2H-SeZn, +2% equibiaxial strain in (0001) / DFT-PBE / cell volume per atom: 24.2 Å³/atom [measured: unstrained SeZn (P63mc): volume 22.39 Å³/atom (diffraction)]
Co11Mo2NiTa2 (Amm2) / MACE-MPA-0 (machine-learned potential) / cell volume per atom: 11.9 Å³/atom
W3VS4Se4 (P-6m2) / PBE+D3(BJ) / lattice constant a: 3.216 Å / cell parameter along the c axis: 24.53 Å / mass per unit volume: 7.910 g/cm³ / mean NN distance: 2.457 Å
Al2GeHfO6 (P4/mmm) / MACE-MPA-0 (machine-learned potential) / arithmetic mean of the Voigt and Reuss shear moduli: 104.2 GPa / Young's modulus (Voigt–Reuss–Hill average): 268.1 GPa / elastic stiffness constant C11: 330.8 GPa / elastic stiffness constant C12: 158.2 GPa / elastic stiffness constant C13: 132.4 GPa / elastic stiffness constant C33: 379.0 GPa